Simulation summary

Q: What does Boltzmann equation in r²SCAN give for O2 Ti1 in C2/m (temperature: 300)?
A: The κ_l,avg (300 K, phonon BTE, r2SCAN) is 5.63 W/m-K, the lowest directional κ_L at 300 K (r2SCAN) is 3.75 W/m-K, the r2SCAN anisotropy ratio (max/min) of the lattice thermal conductivity κ_L at 300 K is 2.3, the mean phonon Γ/ω (r2SCAN, 300 K) is 2.7 % and the relative coherence contribution to the lattice thermal conductivity at 300 K (BTE, r2SCAN) is 10.19 %.
Measurements on O2 Ti1 (phase not stated) find a thermal conductivity of 8 W/(m K) (ceramic, 298 K).

Task: estimate the Boltzmann equation in r²SCAN result for K2LiAsO4 in P212121 (temperature: 300).
Answer: κ_l,avg (300 K, phonon BTE, r2SCAN) 0.82 W/m-K, lowest directional κ_L at 300 K (r2SCAN, phonon BTE) 0.65 W/m-K, κ_L anisotropy (max/min) at 300 K from the r²SCAN phonon BTE 1.41, average phonon linewidth-to-frequency ratio at 300 K from the Boltzmann transport equation with r2SCAN 6.40 % and relative coherence contribution to the lattice thermal conductivity at 300 K (BTE, r2SCAN) 48.00 %

Q: What does Boltzmann equation in r²SCAN+rVV10 give for Cd2SbAs in P21/c (temperature: 300)?
A: The κ_l,avg (300 K, phonon BTE, r2SCAN) is 0.83 W/m-K, the lowest directional κ_L at 300 K (r2SCAN, phonon BTE) is 0.70 W/m-K, the κ_L anisotropy (max/min) at 300 K from the r²SCAN phonon BTE is 1.45, the average phonon linewidth-to-frequency ratio at 300 K from the Boltzmann transport equation with r2SCAN is 4.66 % and the relative coherence contribution to the lattice thermal conductivity at 300 K (BTE, r2SCAN) is 15.99 %.

Task: estimate the Boltzmann equation in r²SCAN result for Co1 Ge2 Na1 O6 in C2/m (temperature: 300).
Answer: κ_l,avg (300 K, phonon BTE, r2SCAN) 8.75 W/m-K, lowest directional κ_L at 300 K (r2SCAN) 1.30 W/m-K, r2SCAN anisotropy ratio (max/min) of the lattice thermal conductivity κ_L at 300 K 10.6, mean phonon Γ/ω (r2SCAN, 300 K) 2.4 % and relative coherence contribution to the lattice thermal conductivity at 300 K (BTE, r2SCAN) 4.54 %

Q: What does Boltzmann equation in r²SCAN give for Al1 C2 N1 Si2 in R3m (temperature: 300)?
A: The κ_l,avg (300 K, phonon BTE, r2SCAN) is 279.75 W/m-K, the lowest directional κ_L at 300 K (r2SCAN) is 214.5 W/m-K, the κ_L anisotropy (max/min) at 300 K from the r²SCAN phonon BTE is 1.46, the average phonon linewidth-to-frequency ratio at 300 K from the Boltzmann transport equation with r2SCAN is 0.16 % and the relative coherence contribution to the lattice thermal conductivity at 300 K (BTE, r2SCAN) is 0.03 %.

Task: estimate the Boltzmann equation in r²SCAN result for beta-cristobalite-type GeO2 in I-42d (temperature: 300).
Answer: κ_l,avg (300 K, phonon BTE, r2SCAN) 10.64 W/m-K, lowest directional κ_L at 300 K (r2SCAN) 8.00 W/m-K, κ_L anisotropy (max/min) at 300 K from the r²SCAN phonon BTE 1.50, average phonon linewidth-to-frequency ratio at 300 K from the Boltzmann transport equation with r2SCAN 1.60 % and relative coherence contribution to the lattice thermal conductivity at 300 K (BTE, r2SCAN) 1.83 %
As measured, GeO2 (P42/mnm) has a thermal conductivity of 52.9 W/(m K) (film, 1100 nm, along c, 300 K, time-domain thermoreflectance).

Task: estimate the Boltzmann equation in r²SCAN result for ZnBe4Te5 in I-4 (temperature: 300, grain: 20).
Answer: κ_l,avg (300 K, phonon BTE, r2SCAN) 22.63 W/m-K, lowest directional κ_L at 300 K (r2SCAN, phonon BTE) 22.32 W/m-K, κ_L anisotropy (max/min) at 300 K from the r²SCAN phonon BTE 1.02, average phonon linewidth-to-frequency ratio at 300 K from the Boltzmann transport equation with r2SCAN 0.47 %, relative coherence contribution to the lattice thermal conductivity at 300 K (BTE, r2SCAN) 0.39 % and average lattice thermal conductivity at 300 K for a grain size of 20 nm (r2SCAN) 3.8 W/m-K

Q: What does Boltzmann equation in r²SCAN+rVV10 give for Cs2PtTe8Se8 in P-4b2 (temperature: 300)?
A: The κ_l,avg (300 K, phonon BTE, r2SCAN) is 0.25 W/m-K, the lowest directional κ_L at 300 K (r2SCAN, phonon BTE) is 0.18 W/m-K, the κ_L anisotropy (max/min) at 300 K from the r²SCAN phonon BTE is 1.67, the average frequency-normalised phonon broadening at 300 K from r2SCAN including dispersion interactions is 7.6 % and the off-diagonal share of the phonon thermal conductivity at 300 K (r2SCAN including dispersion interactions) is 58 %.

Q: What does Boltzmann equation in r²SCAN give for Be2 O4 Si1 in R-3 (temperature: 300)?
A: The κ_l,avg (300 K, phonon BTE, r2SCAN) is 63.29 W/m-K, the lowest directional κ_L at 300 K (r2SCAN, phonon BTE) is 52.35 W/m-K, the κ_L anisotropy (max/min) at 300 K from the r²SCAN phonon BTE is 1.63, the average phonon linewidth-to-frequency ratio at 300 K from the Boltzmann transport equation with r2SCAN is 0.30 % and the relative coherence contribution to the lattice thermal conductivity at 300 K (BTE, r2SCAN) is 1.00 %.

Task: estimate the Boltzmann equation in r²SCAN result for ordered Ta0.5Nb1.5O3 in R-3 (temperature: 300, grain: 50).
Answer: κ_l,avg (300 K, phonon BTE, r2SCAN) 14.85 W/m-K, lowest directional κ_L at 300 K (r2SCAN, phonon BTE) 14.69 W/m-K, κ_L anisotropy (max/min) at 300 K from the r²SCAN phonon BTE 1.03, average phonon linewidth-to-frequency ratio at 300 K from the Boltzmann transport equation with r2SCAN 0.75 %, relative coherence contribution to the lattice thermal conductivity at 300 K (BTE, r2SCAN) 1.40 % and average lattice thermal conductivity at 300 K for a grain size of 50 nm (r2SCAN) 4.7 W/m-K

Q: What does Boltzmann equation in r²SCAN+rVV10 give for Cs2 Pd1 Se16 in P-4b2 (temperature: 300)?
A: The κ_l,avg (300 K, phonon BTE, r2SCAN) is 0.30 W/m-K, the lowest directional κ_L at 300 K (r2SCAN, phonon BTE) is 0.23 W/m-K, the κ_L anisotropy (max/min) at 300 K from the r²SCAN phonon BTE is 1.41, the average frequency-normalised phonon broadening at 300 K from r2SCAN including dispersion interactions is 5.6 % and the off-diagonal share of the phonon thermal conductivity at 300 K (r2SCAN including dispersion interactions) is 51 %.

Q: What does Boltzmann equation in r²SCAN+D4 give for As2 Cl2 Zn1 in R-3m (temperature: 300)?
A: The κ_l,avg (300 K, phonon BTE, r2SCAN) is 5.79 W/m-K, the lowest directional κ_L at 300 K (r2SCAN, phonon BTE) is 0.37 W/m-K, the κ_L anisotropy (max/min) at 300 K from the r²SCAN phonon BTE is 23.06, the average phonon linewidth-to-frequency ratio at 300 K from the Boltzmann transport equation with r2SCAN is 6.10 % and the relative coherence contribution to the lattice thermal conductivity at 300 K (BTE, r2SCAN) is 3.00 %.

Task: estimate the Boltzmann equation in r²SCAN result for half-Heusler TiNiSi (temperature: 300, grain: 20).
Answer: κ_l,avg (300 K, phonon BTE, r2SCAN) 38.34 W/m-K, lowest directional κ_L at 300 K (r2SCAN, phonon BTE) 38.34 W/m-K, κ_L anisotropy (max/min) at 300 K from the r²SCAN phonon BTE 1.00, average phonon linewidth-to-frequency ratio at 300 K from the Boltzmann transport equation with r2SCAN 0.30 %, relative coherence contribution to the lattice thermal conductivity at 300 K (BTE, r2SCAN) 0.00 % and average lattice thermal conductivity at 300 K for a grain size of 20 nm (r2SCAN) 11.1 W/m-K

Q: What does Boltzmann equation in r²SCAN give for Al1 Ga1 O3 in R-3 (temperature: 300)?
A: The κ_l,avg (300 K, phonon BTE, r2SCAN) is 16.11 W/m-K, the lowest directional κ_L at 300 K (r2SCAN) is 15.4 W/m-K, the κ_L anisotropy (max/min) at 300 K from the r²SCAN phonon BTE is 1.14, the average phonon linewidth-to-frequency ratio at 300 K from the Boltzmann transport equation with r2SCAN is 1.25 % and the relative coherence contribution to the lattice thermal conductivity at 300 K (BTE, r2SCAN) is 2.87 %.

Task: estimate the Boltzmann equation in r²SCAN+rVV10 result for ordered Cd0.5Zn0.5As2 in F222 (temperature: 300).
Answer: κ_l,avg (300 K, phonon BTE, r2SCAN) 3.85 W/m-K, lowest directional κ_L at 300 K (r2SCAN, phonon BTE) 3.16 W/m-K, κ_L anisotropy (max/min) at 300 K from the r²SCAN phonon BTE 1.53, average phonon linewidth-to-frequency ratio at 300 K from the Boltzmann transport equation with r2SCAN 1.93 % and relative coherence contribution to the lattice thermal conductivity at 300 K (BTE, r2SCAN) 2.50 %

Q: What does Boltzmann equation in r²SCAN+rVV10 give for pyrite-type MgTe2 (temperature: 300)?
A: The κ_l,avg (300 K, phonon BTE, r2SCAN) is 4.40 W/m-K, the lowest directional κ_L at 300 K (r2SCAN, phonon BTE) is 4.40 W/m-K, the κ_L anisotropy (max/min) at 300 K from the r²SCAN phonon BTE is 1.00, the average phonon linewidth-to-frequency ratio at 300 K from the Boltzmann transport equation with r2SCAN is 1.55 % and the relative coherence contribution to the lattice thermal conductivity at 300 K (BTE, r2SCAN) is 2.15 %.